DFT results

Measurements on Cu2S (tetragonal, P41212) find a density of 5.93 g/cm³ (quenched high-pressure form, specific gravity). Measurements on unstrained Cu2S (P43212) find a = 3.996, c = 11.287 Å (diffraction). Cu2S (P43212) (+1% uniaxial strain along [110]) was studied in DFT-r2SCAN, where its lattice constant a equals 4.071 Å, its lattice constant c equals 10.56 Å, its density equals 6.041 g/cm³, its mean distance to the nearest neighbour equals 2.275 Å, its shortest distance from Cu to its first shell of neighbours equals 2.273 Å and its longest distance from Cu to its first shell of neighbours equals 2.733 Å. Within PET-OMat-S (machine-learned potential), ordered Si0.375Ge0.625 (Cm) (biaxial ε_∥ = +1%, (001) plane) is found to have an energy relative to the unstrained cell of 2.058 meV/atom and a mean in-plane stress, positive in tension of 1.429 GPa.